With r2SCAN, we obtain for HgBiO2 (P21/m) (remark: doubtful: it includes the strain energy of another functional's geometry) an E_f of -0.84 eV/atom.
With PBEsol, we obtain for TiZr2N3 (P2_1/m) an E_f of -1.93 eV/atom.
With revTPSS, we obtain for orthorhombic PtSi an E_f of -0.70 eV/atom. In the lab, PtSi (Pnma) shows a formation enthalpy of -120 kJ/mol (298.15 K).
With PBEsol, we obtain for TiHf2Se6 (Immm) (remark: doubtful: it includes the strain energy of another functional's geometry) an E_f of -0.88 eV/atom.
Calculations on BiZrBaNaO6 (P4/nmm) with MACE-MPA-0 (machine-learned potential) yield an E_f of -2.31 eV/atom.
With PBEsol, we obtain for Ba2SiVS6 (P-3m1) an E_f of -1.33 eV/atom.
Calculations on Lu2F3Cl3 (P-6m2) with PBE (remark: doubtful: it includes the strain energy of another functional's geometry) yield an E_f of -2.62 eV/atom.
With PBE+D3(BJ), we obtain for ordered SnWS3.5Se0.5 (P3m1) an E_f of -0.45 eV/atom.
With PBEsol, we obtain for ordered KTa0.5Nb0.5O3 (Pm) an E_f of -2.70 eV/atom.
Calculations on ZrSrGe2Si2 (Imm2) with PBEsol (remark: doubtful: it includes the strain energy of another functional's geometry) yield an E_f of -0.35 eV/atom.
Calculations on TiNb2TaC4 (P2/m) with WC (remark: doubtful: it includes the strain energy of another functional's geometry) yield an E_f of -0.76 eV/atom.
With PBE, we obtain for CaPbTi2O6 (I-42m) (remark: doubtful: it includes the strain energy of another functional's geometry) an E_f of -2.66 eV/atom.
Calculations on Y5N3P2 (R-3m) with PBE (remark: doubtful: it includes the strain energy of another functional's geometry) yield an E_f of -1.54 eV/atom.
With LAK, we obtain for InGa2As3 (Imm2) (remark: doubtful: it includes the strain energy of another functional's geometry) an E_f of -0.46 eV/atom.
Calculations on NbTa2N3 (P-3m1) with PET-OMat-S (machine-learned potential) yield an E_f of -0.96 eV/atom.
Calculations on rock salt SnAs with AM05 yield an E_f of -0.08 eV/atom.
Calculations on ZnCa2H6 (I4/mmm) with PBEsol yield an E_f of -0.39 eV/atom.
Calculations on Pt3Ni5Ge3Si5 (Pm) with r2SCAN (remark: doubtful: it includes the strain energy of another functional's geometry) yield an E_f of -0.46 eV/atom.
With optB88-vdW, we obtain for ordered Zr0.2Hf0.8N (I4/m) an E_f of -2.15 eV/atom.
Calculations on In7As6Sb (R3m) with r2SCAN (remark: doubtful: it includes the strain energy of another functional's geometry) yield an E_f of -0.35 eV/atom.
Calculations on Ni2EuGe4 (Fddd) with PBE+U yield an E_f of -0.24 eV/atom.
Calculations on Al2CoNi (P4/mmm) with vdW-DF-C09 (remark: doubtful: it includes the strain energy of another functional's geometry) yield an E_f of -0.61 eV/atom.
Calculations on ZrHfLaKO6 (F-43m) with PBEsol yield an E_f of -3.25 eV/atom.
Calculations on Dy2CF2 (P-3m1) with PBEsol yield an E_f of -2.37 eV/atom.